First-principles data

HSE06+D3(BJ) gives a bromine dopant on a sulfur site (site 2 of 5) in triclinic ordered Zr₀.₆Ti₀.₄S₂ (P1̄) (site fraction 1/20) (remark: doubtful) a net magnetic moment of the simulation cell (spin only) of 0.500 Bohr magnetons and a highest spin moment of any atom of 0.218 Bohr magnetons.
HSE06 gives the (100) surface of PbSnSe2 (P4/nmm) (8.7 Å film) a calculated band gap of 1.15 eV.
r²SCAN predicts that a neutral gold monovacancy in trigonal Sc₃Au₂CuZn₃ (P31m) (27-atom cell, μ_i = μ_i(pure element)) has a formation energy of 2.12 eV.
PBEsol gives Cd substituting for Al (3-fold site) in PdAl3 (P21/m) (3.33% Cd) an a of 3.370 Å, a b lattice parameter of 8.125 Å, a cell length c of 4.953 Å, a mean dopant-site bond length (CN = 3) of 2.773 Å and a volume change per atom of 1.253 %.
HSE12s gives a (101̄0) slab of trigonal Ca₂Ag₆Zn (P3̄m1) (d_slab = 10.1 Å) a calculated band gap of 0.00 eV.
HSE06+BSE predicts that a (100) slab of tetragonal KAuTe₂ (P4/mbm) (d_slab = 4.0 Å) has a lowest direct exciton binding energy of 1.114 eV and a lowest bright exciton energy of 1.167 eV.
r²SCAN predicts that a neutral iridium interstitial in tetragonal BaIrRhB₂ (I4̄m2) (25-atom cell, μ_i = μ_i(pure element)) has a formation energy of 0.17 eV.
As measured, PbCl2 (Pnma) has a band gap of 4.86 eV (probably a direct gap, at an unstated temperature, from optical spectra, on microcrystals embedded in NaCl). HSE06 gives cubic PbCl₂ (Fm3̄m) a calculated largest gap near E_F of 4.363 eV and a calculated occupied-unoccupied gap of 4.363 eV.
r2SCAN+D3(BJ) gives Cl substituting for Se (site 2 of 7) in Hf4Se7Te (P3m1) (4.76% Cl) an average DOS within approximately ±0.4 eV of the Fermi level of 0.216 states/eV per atom.
PBEsol predicts that monoclinic ordered Cd₀.₈Zn₀.₂Te (Cm) has a m_h* (harmonic average over directions) of 0.159 mₑ, a polycrystalline shear modulus in the Voigt-Reuss-Hill approximation of 15.61 GPa, a VRH-averaged elastic modulus E of 41.75 GPa, a Poisson's ratio (Hill) of 0.337 and a speed of sound (longitudinal, polycrystalline) of 3.302 km/s.
LDA predicts that an iodine dopant on a selenium site (next to 3 Ti) in trigonal TiSn₂S₂Se₄ (P3̄m1) (site fraction 1/16) (remark: doubtful: it includes the strain energy of another functional's geometry) has a substitution energy E_sub of -0.52 eV.
r2SCAN+rVV10 predicts that orthorhombic MoP₂ (Cmc2₁) has an average volume per atom of 14.7 Å^3/atom.
r2SCAN+rVV10 gives an indium dopant on a titanium site in trigonal ZrTi₂Te₆ (P3̄1m) (site fraction 1/6) a substitution energy E_sub of 2.23 eV.
HSE06 gives Zr substituting for Sr in tetragonal SrTiO3 (I4/mcm) (1 in 8) (remark: doubtful: it includes the strain energy of another functional's geometry) a substitution energy E_sub of 3.02 eV.
WC predicts that a (001) slab of monoclinic La₂NiAu₂ (C2/m) (d_slab = 10.5 Å) has a workfunction of 2.42 eV.
r²SCAN predicts that a silver dopant on a nickel site in rhombohedral SrNiAl₂ (R3m) (dopant: Ag, 12.5%) has an a of 4.271 Å, a cell length c of 17.11 Å, a mean dopant-site bond length (CN = 6) of 2.642 Å and a volume change per atom of 1.568 %.
HSEsol predicts that NiCuAl (Cmcm) has a calculated band gap of 0.00 eV.
vdW-DF2 gives the (110) surface of CoNi3 (P4/mmm) (5.2 Å film) (remark: doubtful: it includes the strain energy of another functional's geometry) a surface energy per unit area of 2.03 J m⁻².
r2SCAN+SOC gives a neutral silver monovacancy (4-fold site) in triclinic Ag₃As₂O₈ (P1̄) (26-site supercell) an average DOS within approximately ±0.4 eV of the Fermi level of 0.266 states/eV per atom.
PBEsol predicts that a (100) film of Pd7Ni5 (about 11 Å thick, with Au for the outermost Ni) has a magnetization M of 0.42 Bohr magnetons per atom.
GW (G0W0 from r2SCAN) gives a phosphorus dopant on a carbon site (next to 1 H) in monoclinic ZnC₄H₂O₄ (C2/c) (dopant: P, 12.5%) (remark: doubtful) a calculated largest gap near E_F of 3.393 eV.
PBEsol+DMFT predicts that a neutral gallium monovacancy (next to 4 Au and 8 Rh) in tetragonal FeRh₄AuGa₂ (P4/mmm) (32-site supercell) has a highest long-lived on-site d-electron moment in the paramagnetic (PM) phase of 2.865 Bohr magnetons and a largest instantaneous d-shell magnetic moment of 3.031 Bohr magnetons.
HSEsol predicts that a (110) slab of tetragonal Hf₂MoRu (P4/mmm) (d_slab = 9.1 Å) (remark: doubtful: it includes the strain energy of another functional's geometry) has a surface energy per unit area of 2.70 J m⁻².
HSE06 gives substitutional lead in fcc Rh (site fraction 1/27) a substitution energy E_sub of 0.59 eV.